Calculated properties

InB4N5 (Imm2) by PBEsol (remark: without LO-TO splitting) -> highest phonon wavenumber at q = 0 (without LO–TO splitting) 1114 1/cm
Li2ReSe3 (R-3c) by MACE-MPA-0 (machine-learned potential) (remark: without LO-TO splitting) -> highest phonon wavenumber at q = 0 (without LO–TO splitting) 370 1/cm
Co5Ni (Cmmm) by PBEsol (remark: without LO-TO splitting) -> highest phonon wavenumber at q = 0 (without LO–TO splitting) 271 1/cm
CO2 (Pbcn), (100) plane strained biaxially by -2.25%, remaining dimensions unchanged by r2SCAN+D3(BJ) (remark: without LO-TO splitting) -> highest phonon wavenumber at q = 0 (without LO–TO splitting) 2409 1/cm; vs experiment: CO2 (alpha-CO2 (cubic), Pa-3): highest zone-centre phonon = 2344 cm⁻¹ (film, 65 K, infrared transmission spectroscopy)
La3Zn4Sn2 (C2/m) by PET-OMat-S (machine-learned potential) (remark: without LO-TO splitting) -> highest phonon wavenumber at q = 0 (without LO–TO splitting) 178 1/cm
tetragonal CaTiO3 (I4/mcm), -1.5% uniaxial strain along [110] by PBEsol (remark: without LO-TO splitting) -> highest phonon wavenumber at q = 0 (without LO–TO splitting) 835 1/cm
Pb2ZnSSe2 (Cmc21) by PET-MAD-S 1.6 (machine-learned potential) (remark: without LO-TO splitting) -> highest phonon wavenumber at q = 0 (without LO–TO splitting) 280 1/cm
LiVNO (Pmmn) by PET-OMAD-S (machine-learned potential) (remark: without LO-TO splitting) -> highest phonon wavenumber at q = 0 (without LO–TO splitting) 665 1/cm
CdHfNbC (P2/m) by MACE-MPA-0 (machine-learned potential) (remark: without LO-TO splitting) -> highest phonon wavenumber at q = 0 (without LO–TO splitting) 546 1/cm
Rb2KCu3As2 (R-3m) by MACE-MPA-0 (machine-learned potential) (remark: without LO-TO splitting) -> highest phonon wavenumber at q = 0 (without LO–TO splitting) 275 1/cm
K2CaTa2O7 (I4/mmm) by SevenNet-0 (machine-learned potential) (remark: without LO-TO splitting) -> highest phonon wavenumber at q = 0 (without LO–TO splitting) 778 1/cm
Ta2Nb2VN5 (P-6m2) by PET-OMAD-S (machine-learned potential) (remark: without LO-TO splitting) -> highest phonon wavenumber at q = 0 (without LO–TO splitting) 624 1/cm
Pr2PdZnO6 (R-3) by MACE-MPA-0 (machine-learned potential) (remark: without LO-TO splitting) -> highest phonon wavenumber at q = 0 (without LO–TO splitting) 573 1/cm
VCu3 (Fm-3m) by PBEsol (remark: without LO-TO splitting) -> highest phonon wavenumber at q = 0 (without LO–TO splitting) 264 1/cm
Co3Ni2Cu (C2/m) by EAM (force field) (remark: without LO-TO splitting) -> highest phonon wavenumber at q = 0 (without LO–TO splitting) 314 1/cm
MgIrLi2 (P4/mmm) by LDA (remark: without LO-TO splitting) -> highest phonon wavenumber at q = 0 (without LO–TO splitting) 477 1/cm
MgAuP (P63/mmc) by MACE-MPA-0 (machine-learned potential) (remark: without LO-TO splitting) -> highest phonon wavenumber at q = 0 (without LO–TO splitting) 235 1/cm
Ru4PdGa5 (P4/mmm) by HSE06 (remark: without LO-TO splitting) -> highest phonon wavenumber at q = 0 (without LO–TO splitting) 244 1/cm
C5H10F6N2O4Se2 (P21/c) by rVV10 (remark: without LO-TO splitting) -> highest phonon wavenumber at q = 0 (without LO–TO splitting) 3187 1/cm
Co7Ag (P-6m2) by MACE-MPA-0 (machine-learned potential) (remark: without LO-TO splitting) -> highest phonon wavenumber at q = 0 (without LO–TO splitting) 257 1/cm
In4GaN5 (R-3m) by MACE-MPA-0 (machine-learned potential) (remark: without LO-TO splitting) -> highest phonon wavenumber at q = 0 (without LO–TO splitting) 508 1/cm
BaAs2O4 (R-3m) by MACE-MPA-0+D3(BJ) (machine-learned potential) (remark: without LO-TO splitting) -> highest phonon wavenumber at q = 0 (without LO–TO splitting) 793 1/cm
CaOsF6 (R-3m) by HSE06 (remark: without LO-TO splitting) -> highest phonon wavenumber at q = 0 (without LO–TO splitting) 662 1/cm
S (I4/mmm), at 1 GPa by rVV10 (remark: without LO-TO splitting) -> highest phonon wavenumber at q = 0 (without LO–TO splitting) 702 1/cm; vs experiment: S (orthorhombic S8, Fddd) at ambient pressure: highest zone-centre phonon = 470 cm⁻¹ (powder, Raman)